Task: estimate the HSE06 hybrid DFT result for tetragonal zirconium silicon sulfide (space group P4/nmm, #129) ([100] axis strained by +1.6%, remaining dimensions unchanged).
Answer: calculated energy gap 0.0 eV
Experimentally, unstrained ZrSiS (tetragonal layered, P4/nmm) has a band gap of 0 eV (metallic, no gap).

Task: estimate the TPSS result for orthorhombic CNTaW (space group Pmm2, #25).
Answer: calculated energy gap 0.0 eV

Q: What does r2SCAN meta-GGA give for orthorhombic GeO4Ti (space group Cmmm, #65) (constrained to the GeSiO4 lattice)?
A: The calculated energy gap is 2.0 eV.

Q: What does r2SCAN+rVV10 give for orthorhombic MgO2Zn (space group Pmn2_1, #31) (pressure: 10 GPa)?
A: The calculated energy gap is 2.5 eV.
Experiment gives MgO2Zn (alloy, P63mc) a band gap of 4.5 eV (film).

Q: What does DFT (PBEsol) give for Hf2TiTaSi4 (space group Pmmm) (at 12 GPa)?
A: The calculated energy gap is 0.0 eV.

Q: What does DFT (PBE) give for orthorhombic MoO4Sn (space group Cmmm, #65) ((001) in-plane biaxial strain of +1.5%)?
A: The calculated energy gap is 0.0 eV.

Q: What does DFT-LDA give for trigonal C8Si7Zr (space group P3m1, #156)?
A: The calculated energy gap is 0.8 eV.

Task: estimate the PW91 result for orthorhombic AgGaOS (space group Pmm2, #25) ((010) in-plane biaxial strain of -3.6%).
Answer: calculated energy gap 0.0 eV

Task: estimate the DFT (PBEsol) result for rhombohedral AlIn4P5 (space group R3m, #160) (uniaxial strain ∥ [0001]: -2%).
Answer: calculated energy gap 1.0 eV
In experiments on Al0.2In0.8P (P63mc), the band gap is 1.8 eV (nanostructure, 300 K, broad cathodoluminescence peak assigned to the shell).

Q: What does PW91 give for trigonal La2LuO6Y (space group P3m1, #156) (uniaxial strain ∥ [0001]: +0.5%)?
A: The calculated energy gap is 4.1 eV.

Q: What does RPBE give for a 2D slab of germanium?
A: The calculated energy gap is 0.0 eV.

Q: What does GLLB-SC give for cubic SrTiO3 (space group Pm-3m) (at 2 GPa)?
A: The calculated energy gap is 4.0 eV.
When SrTiO3 (Pm-3m) at ambient pressure is measured, the band gap is 3.2 eV (298 K).

Q: What does rSCAN give for Li7Mn4RhO12 (space group C2)?
A: The calculated energy gap is 0.6 eV.

Task: estimate the DFT (PBEsol) result for tetragonal Ga8GdRu4 (space group I4/mmm, #139).
Answer: calculated energy gap 0.0 eV

Q: What does DFT (PBEsol) give for tetragonal KLaO6Ti2 (space group I-42m, #121) ((001) in-plane biaxial strain of -1.5%)?
A: The calculated energy gap is 2.1 eV.

Task: estimate the HSE06@PBE result for NaLiGe2Ta2O10 (space group C2) (at 8 GPa).
Answer: calculated energy gap 5.5 eV